DFT results

According to PBEsol+DMFT, orthorhombic B2Mn4TaTi in Amm2 (+0.8% strain applied along the [100] axis) has a calculated bandgap of 0.00 eV.
According to MACE-MPA-0 (machine-learned potential), orthorhombic Ca7In3O2 in Cmmm (at 0.5 GPa) has a cell volume per atom of 24.1 A^3/atom.
At the DSH level, C12H10Cl2ZnN2O4 in P-1 (on the lattice of C12H10Cl2HgN2O4) shows a calculated bandgap of 5.94 eV.
At the GGA-PBEsol level, orthorhombic AuCu2Ni3Sn2 in Amm2 shows a cell volume per atom of 13.9 A^3/atom.
According to PET-OMat-S (machine-learned potential), orthorhombic Au3Pd4V in Fmmm ((001) biaxial strain, ε = -3%) has a cell volume per atom of 15.7 A^3/atom.
At the SevenNet-l3i5 (machine-learned potential) level, trigonal Hf3N6Ta2V in P3m1 shows a G_VRH of 123.3 GPa, an isotropic Young's modulus in the Voigt–Reuss–Hill (VRH) scheme of 323.4 GPa, an elastic stiffness constant C11 of 454.1 GPa, an elastic stiffness constant C12 of 197.7 GPa, an elastic stiffness constant C13 of 195.8 GPa and an elastic stiffness constant C33 of 487.2 GPa.
At the optB88-vdW level, trigonal Pt2Se3Te3Ti in P3m1 shows a heat of formation of -0.47 eV per atom.
At the rMS-RPBEl level, tetragonal FeRh5 in P4/mmm (remark: not the ground state) shows a magnetic moment of 0.47 μ_B/atom.
At the WC level, tetragonal BaO6Ta4 in P4/mmm shows a heat of formation of -2.62 eV per atom.
According to MACE-MPA-0 (machine-learned potential), trigonal Na2P2Th in P-3m1 has a cell volume per atom of 24.8 A^3/atom.
At the HSE level, orthorhombic GaO6Y3 in Cmc2_1 (+1.6% strain applied along the [100] axis) shows a calculated min. direct gap of 5.476 eV, a strain energy per atom of 2.675 meV atom⁻¹ and a uniaxial tensile stress (negative in compression) of 3.678 GPa. Measurements on unstrained GaO6Y3 (Cmc21) find a band gap of 5.49 eV (powder, UV-visible absorption).
According to GGA-PBEsol, tetragonal sodium ferrate(V) in I4/mmm (remark: not the ground state) has a cell volume per atom of 13.0 A^3/atom.